| Compound | Symmetry | System | Theory | Remark | Result | expt. |
|---|---|---|---|---|---|---|
| trigonal CuZnS<sub>2</sub> | P3m1 | neutral lithium at an interstitial site, under +2% of biaxial strain in the (0001) plane, 36-atom cell | GGA-PBEsol | - | displacement d<sub>max</sub> of the most displaced host atom 0.116 Å | - |
| ZrNBr | Pmmn | sheet, 1 layer | HSE06@PBE | - | valence band maximum below the vacuum level 7.05 eV | - |
| orthorhombic Ga<sub>2</sub>AlP<sub>3</sub> | Imm2 | (010) surface, 17.5 Å film | MS2 | - | calculated band gap 1.40 eV | - |
| rhombohedral Ge<sub>5</sub>Si<sub>9</sub> | R3m | - | AM05 | - | calculated largest energy gap near the Fermi level 0.365 eV; calculated HOMO-LUMO energy gap ΔE<sub>HL</sub> 0.365 eV | - |
| tetragonal ordered Ge<sub>0.5</sub>Si<sub>0.5</sub>O<sub>2</sub> | P-42<sub>1</sub>m | (100) surface, 4.3 Å film | LDA | - | E<sub>vac</sub> − E<sub>CBM</sub> 5.65 eV | - |
| tetragonal ordered Mg<sub>0.25</sub>Zn<sub>0.75</sub>O | I-42m | neutral zinc monovacancy (site 2 of 2), 32-atom cell, from the pure elements | MACE-MPA-0 (machine-learned potential) | - | energy of formation 4.50 eV | - |
| orthorhombic Bi<sub>2</sub>Al<sub>4</sub>O<sub>9</sub> | Pbam | - | r²SCAN | - | length of lattice vector a 7.726 Å; lattice parameter b 8.128 Å; cell length c 5.696 Å | a = 7.72, b = 8.108, c = 5.703 Å (rotating-crystal X-ray diffraction, on the paper's own axes) |
| ZrSSe | Imma | (110) surface, 8.0 Å film | r²SCAN | - | E<sub>vac</sub> − E<sub>CBM</sub> 5.10 eV | - |
| Bi2FeAlO6 | R3 | neutral Al-on-Bi antisite (site 2 of 2), 40-atom cell, from the pure elements | LDA | not the ground state; doubtful: it includes the strain energy of another functional's geometry | energy of formation -2.51 eV | - |
| rhombohedral ordered W<sub>0.25</sub>Mo<sub>0.75</sub> | R-3m | (0001) surface, 4.6 Å film | GGA-PBE | - | electronic density of states near the Fermi level (within about 0.2 eV) 0.712 states/eV per atom | - |
| orthorhombic MnVO<sub>4</sub> | Pmn2<sub>1</sub> | (100) surface, 7.2 Å film | GGA-PBE | - | electronic density of states near the Fermi level (within about 0.2 eV) 0.198 states/eV per atom; DOS spin polarization near E<sub>F</sub> 93.70 %; max. atomic spin moment m<sub>s</sub> 2.963 μB | - |
| orthorhombic PdNiGeSi | Pmn2<sub>1</sub> | aluminum atom occupying a silicon lattice site, 1 in 8 | GGA-PBE | - | substitutional energy -0.43 eV | - |
| trigonal ordered Cd<sub>0.5</sub>Zn<sub>0.5</sub>O | P3m1 | (11-20) surface, 3.4 Å film | MACE-MPA-0 (machine-learned potential) | - | specific surface energy 0.54 J m-2 | - |
| WS<sub>2</sub> | - | neutral sulfur monovacancy in a sheet, 36-atom cell | HSE | - | calculated largest energy gap near the Fermi level 2.004 eV; calculated HOMO-LUMO energy gap ΔE<sub>HL</sub> 2.004 eV | - |
| TaNbN2 | P-6m2 | (11-20) surface, 8.9 Å film | LDA | - | electronic density of states near the Fermi level (within about 0.2 eV) 0.375 states/eV per atom | - |
| ordered Hf<sub>0.5</sub>Zr<sub>0.5</sub>O<sub>2</sub> | - | (001)-oriented film, about 8 Å thick ({101} on the underlying tetragonal axes), with Se for the outermost O | GGA-PBEsol | - | average nearest-neighbor distance ⟨d<sub>NN</sub>⟩ 2.192 Å; separation of the outermost nuclei along the surface normal 8.163 Å; distance from a substituted site to the nearest host atom in the film 2.713 Å | - |
| CoPt | - | (11-20)-oriented film, about 8 Å thick ({110} on the underlying cubic axes), with Ir for the outermost Co | optB88-vdW | - | calculated band gap 0.00 eV | - |
| monoclinic TaW<sub>6</sub>Mo | P2/m | neutral molybdenum on the tantalum site, 32-atom cell, from the pure elements | LDA | doubtful: it includes the strain energy of another functional's geometry | energy of formation 0.26 eV | - |
| MgZnSe2 | P3m1 | (11-20) surface, 6.2 Å film | r²SCAN+D4 | - | E<sub>vac</sub> − E<sub>CBM</sub> 3.16 eV | - |
| orthorhombic ordered Ta<sub>0.5</sub>Nb<sub>0.5</sub>As<sub>0.5</sub>P<sub>0.5</sub> | Imm2 | (100) surface, 10.1 Å film | PET-OMat-S (machine-learned potential) | - | specific surface energy 2.33 J m-2 | - |
| hercynite (FeAl<sub>2</sub>O<sub>4</sub>) | - | neutral lithium at an interstitial site, 28-atom cell | GGA-PBEsol | - | displacement d<sub>max</sub> of the most displaced host atom 1.220 Å | - |
| rhombohedral BiSbTe<sub>3</sub> | R3m | two-dimensional crystal, 3 layers | LDA | - | calculated band gap 0.31 eV | - |
| orthorhombic LiHS | Ama2 | neutral lithium self-interstitial, 48-atom cell, from the pure elements | PBE+rVV10L | doubtful: it includes the strain energy of another functional's geometry | energy of formation 0.95 eV | - |
| trigonal CSi<sub>2</sub> | P-3m1 | - | Tersoff (force field) | - | V/N 12.8 Å³/atom | - |